{"formula": "MnGeO3 ilmenite", "xc": "mBJ", "magnetization M [μB per atom]": 0.00}
{"formula": "hexagonal GdCl3", "case": "+2% uniaxial strain along [0001]", "xc": "r2SCAN meta-GGA", "magnetization M [μB per atom]": 1.75, "experiment": "unstrained GdCl3 (P63/m): saturation moment per atom = 1.75 μB"}
{"formula": "Ti2CrN3", "sg": "P-3m1", "xc": "GGA-PBEsol", "magnetization M [μB per atom]": 0.32}
{"formula": "Cd2MnS3", "sg": "Imm2", "case": "+1.5% uniaxial strain along [010]", "xc": "GGA-PBEsol", "magnetization M [μB per atom]": 0.83}
{"formula": "rhombohedral BiFeO3", "case": "+2.4% biaxial strain in the (0001) plane", "xc": "mBJ", "magnetization M [μB per atom]": 0.00, "experiment": "BiFeO3 (perovskite): saturation moment per atom = 0.01 μB (in a saturating field, 5 K, weak ferromagnetism of canted antiferromagnet, epitaxial film, SQUID magnetometry)"}
{"formula": "CaMnF4", "sg": "No. 140", "xc": "r2SCAN meta-GGA", "magnetization M [μB per atom]": 0.83}
{"formula": "HfV", "sg": "No. 65", "case": "on the lattice of TaV", "xc": "vdW-DF-cx", "magnetization M [μB per atom]": 0.00}
{"formula": "BaMnS3", "sg": "No. 194", "xc": "DFT-LDA", "magnetization M [μB per atom]": 0.58}
{"formula": "LiCuMnF6", "sg": "No. 102", "xc": "r2SCAN meta-GGA", "magnetization M [μB per atom]": 0.33}
{"formula": "V2MoO6", "sg": "No. 136", "xc": "HSE06 hybrid DFT", "magnetization M [μB per atom]": 0.22}
{"formula": "In2FeNiO6", "sg": "No. 15", "xc": "r2SCAN meta-GGA", "magnetization M [μB per atom]": 0.60}
{"formula": "L10 NiPt", "case": "spins alternating (100) planes", "xc": "DFT-LDA", "magnetization M [μB per atom]": 0.00, "experiment": "NiPt (disordered, Fm-3m): saturation moment per atom = 0.25 μB (disordered, vibrating sample magnetometer)"}
{"formula": "BiFe2AlO6", "sg": "No. 146", "xc": "DFT-LDA", "magnetization M [μB per atom]": 0.00}
{"formula": "Fe2Pt2PdNi3", "sg": "No. 25", "case": "-1.5% uniaxial strain along [001]", "xc": "vdW-DF-cx", "magnetization M [μB per atom]": 1.16}
{"formula": "NiSnI6", "sg": "No. 146", "xc": "r²SCAN0", "magnetization M [μB per atom]": 0.25}
{"formula": "CaCo2P2", "sg": "No. 139", "xc": "GGA-PBE", "magnetization M [μB per atom]": 0.23}
{"formula": "VC2", "sg": "No. 191", "case": "on the lattice of VB2", "xc": "r2SCAN meta-GGA", "magnetization M [μB per atom]": 0.29}
{"formula": "Heusler FeCo2In", "case": "-2% uniaxial strain along [111]", "xc": "GGA-PBE", "magnetization M [μB per atom]": 1.28}
{"formula": "MnCoGa2", "sg": "No. 139", "xc": "GGA-PBEsol", "magnetization M [μB per atom]": 0.00, "experiment": "MnCoGa2 (Fm-3m): saturation moment per atom = 0.335 μB (5 K, magnetometry)"}
{"formula": "CuIn2O4", "sg": "No. 227", "xc": "HSE06 hybrid DFT", "magnetization M [μB per atom]": 0.14}
{"formula": "LuFeTe3", "sg": "No. 221", "xc": "GGA-PBE", "remark": "doubtful", "magnetization M [μB per atom]": 0.54}
{"formula": "Ba2LaRuO6", "sg": "C2/m", "case": "at 5 GPa", "xc": "RPBE", "magnetization M [μB per atom]": 0.30}
{"formula": "Fe2CoPt3Ni2", "sg": "No. 25", "case": "+1.5% biaxial strain in the (001) plane, other dimensions held", "xc": "GGA-PBEsol", "remark": "doubtful", "magnetization M [μB per atom]": 1.28}
{"formula": "Ca2LaVO6", "sg": "No. 14", "xc": "r2SCAN meta-GGA", "magnetization M [μB per atom]": 0.00}
{"formula": "RbLi2CrO3", "sg": "No. 63", "xc": "PBE+U", "magnetization M [μB per atom]": 0.43}
{"formula": "VSnSe4", "sg": "No. 164", "xc": "HSE06 hybrid DFT", "magnetization M [μB per atom]": 0.17}
{"formula": "MnFeB8", "sg": "P2/m", "case": "-3% uniaxial strain along [001]", "xc": "revPBE", "magnetization M [μB per atom]": 0.04}
{"formula": "Fe7Co", "sg": "No. 229", "case": "-2% biaxial strain in the (001) plane", "xc": "r2SCAN meta-GGA", "magnetization M [μB per atom]": 2.52}
{"formula": "CuFeOSe", "sg": "P4/nmm", "case": "on the lattice of CuFeOS", "xc": "SCAN", "magnetization M [μB per atom]": 1.13}
{"formula": "MnZnTe2", "sg": "No. 164", "xc": "r2SCAN meta-GGA", "remark": "not the ground state", "magnetization M [μB per atom]": 1.24}
{"formula": "Ta3VSe8", "sg": "No. 156", "xc": "HSE06 hybrid DFT", "magnetization M [μB per atom]": 0.24}
{"formula": "Ba3AgVO6", "sg": "No. 167", "xc": "r2SCAN meta-GGA", "magnetization M [μB per atom]": 0.00}